monoclinic CrFeCo₂N₄ (Cm, #8), -0.5% biaxial strain parallel to (001) by r2SCAN → average volume per atom 9.5 Å3/atom
trigonal CdGeN₂ (P3m1, #156) by PBEsol → unit cell dimension a 3.279 Å, lattice constant c 5.776 Å, ρ_calc 6.577 g/cm³, nearest-neighbor distance averaged over all atoms 1.924 Å
tetragonal ordered Sn₀.₂₅Si₀.₇₅ (P4̄m2, #115) by LDA (remark: without LO-TO splitting) → maximum zone-center phonon frequency (no LO-TO splitting) 458 cm-1
orthorhombic MnCoNi₂ (Pmmm, #47), uniaxially strained by -0.75% along [010] by MEAM (force field) → strain energy 0.267 meV/atom, applied uniaxial stress (σ > 0 for tension) -0.997 GPa
Bi2OSe2, sheet, on the lattice of Bi2OS2 by HSE06@PBE → theoretical band-gap energy 1.75 eV
P (Cmce), +0.5% biaxial strain in the (010) plane by PBE+D3(BJ) (remark: without LO-TO splitting) → maximum zone-center phonon frequency (no LO-TO splitting) 458 cm-1 [observed: unstrained P (orthorhombic A17 black phosphorus, Cmce): highest zone-centre phonon = 467 cm⁻¹ (Raman)]
TbFe4As2 (P42/mnm) by PBE → average volume per atom 14.5 Å3/atom
A7 Sb, -1.5% biaxial strain parallel to (101̄0) by PBEsol → average volume per atom 29.4 Å3/atom [observed: unstrained Sb (R-3m): volume = 29.99 Å³/atom (78 K, diffraction)]
rhombohedral AlIn₃SbP₃ (R3m, #160) by PBE0@PBE → theoretical band-gap energy 1.55 eV
trigonal VCrMo₄N₆ (P3m1, #156) by PET-OMat-S (machine-learned potential) → K_0 315 GPa
orthorhombic ZrW₃Si₄ (Pmm2, #25) by LDA (remark: doubtful: it includes the strain energy of another functional's geometry) → E_f -0.18 eV/atom
TlGaPAs (Pmm2) by PET-MAD-S 1.6 (machine-learned potential) → lowest optical phonon frequency at Γ (imaginary shown as negative) 51.68 cm-1